With r2SCAN, we obtain for BaPO$_{3}$ (Fm$\bar{3}$m, no. 225) a formation energy of -2.05 eV/atom. Calculations on CrB-type ScSi with r2SCAN yield a unit cell dimension a of 3.995 angstrom, a b-axis length of 9.893 angstrom, a cell parameter along the c axis of 3.660 angstrom, a mass per unit volume of 3.354 g/cc and a mean distance to the closest neighbouring atom of 2.599 angstrom. Experimentally, it has a = 3.988, b = 9.882, c = 3.659 Å (powder, experimental cell quoted from ICSD 42946, on the paper's own axes) and a density of 3.36 g/cm³ (CrB type). Calculations on LaCu2Zn2 (Fmmm) with PBEsol yield a unit cell dimension a of 5.714 angstrom, a b-axis length of 5.763 angstrom, a cell parameter along the c axis of 10.68 angstrom, a mass per unit volume of 7.494 g/cc, a mean distance to the closest neighbouring atom of 2.596 angstrom and a mean bond length at the Zn site for 4-fold coordination of 2.493 angstrom. Calculations on SrZn2P (I-4m2) with PBEsol yield an elastic stiffness coefficient c$_{13}$ of 36.12 GPa, an elastic stiffness coefficient c$_{33}$ of 104.1 GPa, an elastic stiffness coefficient c$_{44}$ of 14.76 GPa, a Drude plasma energy ħω_p averaged over directions of 3.871 eV, an in-plane Drude plasma frequency of 4.110 eV and an ω$_{p}$ ∥ c of 3.341 eV.